Calculated properties

Within r2SCAN, TiRuIrGa (space group F-43m) is found to have an average volume per atom of 14.0 Å^3/atom.
Li2PtH6 (lithium hexahydridoplatinate(IV)) (space group Fm-3m) ((001)-plane biaxial strain: +1.2%) was studied in r2SCAN, where its average volume per atom equals 8.5 Å^3/atom.
Within r2SCAN+D3(BJ), Au2SnBr6 (space group R-3) (4 GPa) is found to have an average volume per atom of 25.0 Å^3/atom.
Within AM05, AlB2-type scandium diboride (space group P6/mmm) is found to have an average volume per atom of 9.8 Å^3/atom. Measurements on ScB2 (P6/mmm) find a volume of 10.08 Å³/atom (diffraction).
Ag2InSn3 (space group Fmm2) was studied in r2SCAN-L, where its average volume per atom equals 23.9 Å^3/atom.
Mg2CdZnO4 (space group P4mm) (-3% biaxial strain in the (001) plane) was studied in MACE-MPA-0+D3(BJ) (machine-learned potential), where its average volume per atom equals 10.8 Å^3/atom.
Within PBEsol, Ta3MoGa2C2 (space group P3m1) is found to have an average volume per atom of 13.8 Å^3/atom.
Within r2SCAN+D3(BJ), InSe (indium monoselenide) (space group C2/m) is found to have an average volume per atom of 29.7 Å^3/atom.